Computed values

Formula & Space group & Case & Method & Remark & Volume [Å³ per atom] & experimental value \\
\hline
orthorhombic InGa$_2$AlSb$_4$ & Pmm2 & at 2 GPa & r²SCAN & - & 29.4 & - \\
orthorhombic SnSiO$_4$ & Cmmm & - & PBE & - & 10.2 & - \\
monoclinic RuCoNi$_2$Si$_8$ & P2/m & - & SevenNet-l3i5 (machine-learned potential) & - & 13.6 & - \\
B2 ScCu & - & - & PBE & - & 17.3 & volume 17.26 Å³/atom (diffraction) \\
zinc-blende AlAs & F-43m & - & PBE & - & 23.6 & volume 22.67 Å³/atom (diffraction) \\
hexagonal ZrN & P6$_3$/mmc & - & WC & - & 11.8 & ZrN (Fm-3m): volume 11.99 Å³/atom (diffraction) \\
trigonal In$_3$NAsSb & P3m1 & at 1.5 GPa & SevenNet-l3i5 (machine-learned potential) & - & 25.8 & - \\
rhombohedral MgLa$_2$BiO$_6$ & R$\bar{3}$ & - & PET-MAD-S 1.6 (machine-learned potential) & - & 14.1 & - \\
Heusler Rh2CuSn & Fm-3m & +3.6% biaxial strain in the (001) plane & PBE & - & 15.4 & unstrained Rh2CuSn (Fm-3m): volume 14.51 Å³/atom (diffraction) \\
monoclinic ZrSn$_3$S$_8$ & C2/m & - & PBE+D3(BJ) & - & 22.4 & - \\
cubic Co & Im$\bar{3}$m & - & SevenNet-l3i5 (machine-learned potential) & - & 11.0 & Co (Fm-3m): volume 11.17 Å³/atom (diffraction) \\
rhombohedral Al$_2$TeSe & R3m & - & LDA & - & 26.9 & - \\
orthorhombic HfZr$_3$O$_8$ & C222 & +3% biaxial strain in the (100) plane & MACE-MPA-0 (machine-learned potential) & - & 15.2 & - \\
orthorhombic PbHgSSe & Pmm2 & - & PBE & - & 28.2 & - \\
orthorhombic Pb$_2$ZrTiO$_6$ & Amm2 & - & PBE+U & - & 14.0 & - \\
orthorhombic W$_3$MoS$_8$ & Imm2 & -0.8% biaxial strain in the (010) plane & PBE+D3(BJ) & - & 17.1 & - \\
orthorhombic GaB$_3$N$_3$P & Pmm2 & - & PBE+D3(BJ) & - & 11.8 & - \\
trigonal Ti$_2$TaW$_3$ & P3m1 & -0.8% biaxial strain in the (0001) plane & rVV10 & - & 16.6 & - \\
trigonal TaSiC$_2$ & P3m1 & - & r²SCAN & - & 12.2 & - \\
Co1 Cu1 Hg4 Zn4 & Cmm2 & -1.2% uniaxial deformation along [100] & PBE & - & 20.6 & - \\
MgY2Te4 & P-6m2 & - & MACE-MPA-0 (machine-learned potential) & - & 41.0 & - \\
L10 FeNi & - & - & SevenNet-l3i5 (machine-learned potential) & - & 11.3 & volume 11.49 Å³/atom (diffraction) \\
rhombohedral B$_2$AsSb & R3m & +1% uniaxial strain along [0001] & optB88-vdW & - & 16.4 & - \\
trigonal Cd$_2$OS & P3m1 & +1.2% biaxial strain in the (0001) plane & rev-vdW-DF2 & - & 21.4 & - \\
tetragonal La$_3$Si$_2$ & P4/mbm & at 1 GPa & LDA & - & 25.8 & - \\
tetragonal HfZrSi$_2$O$_8$ & I$\bar{4}$ & -1% uniaxial strain along [001] & PET-MAD-S 1.6 (machine-learned potential) & - & 9.7 & - \\
hexagonal SnO$_2$ & P6$_3$mc & - & PBE+D3(BJ) & - & 13.3 & SnO2 (P42/mnm): volume 11.91 Å³/atom (diffraction) \\
LiAlH4 & P-43m & +0.75% biaxial strain in the (110) plane & PBE & - & 11.3 & unstrained LiAlH4 (P21/c): volume 11.47 Å³/atom (diffraction) \\
orthorhombic CrGe$_2$S$_3$ & Immm & +1.2% uniaxial strain along [001] & SevenNet-l3i5 (machine-learned potential) & doubtful: it relaxed to a cell whose proportions differ from the given one's by over 8% & 18.6 & - \\
rhombohedral CaPbC$_2$O$_6$ & R$\bar{3}$ & - & PBEsol & - & 13.3 & - \\
SiO2 & P6222 & -0.5% uniaxial strain along [0001] & PET-OMat-S (machine-learned potential) & - & 14.0 & unstrained SiO2 (P6222): volume 13.23 Å³/atom (diffraction) \\
orthorhombic MnPO$_4$ & Cmcm & -1% biaxial strain in the (001) plane & PBE & - & 11.1 & - \\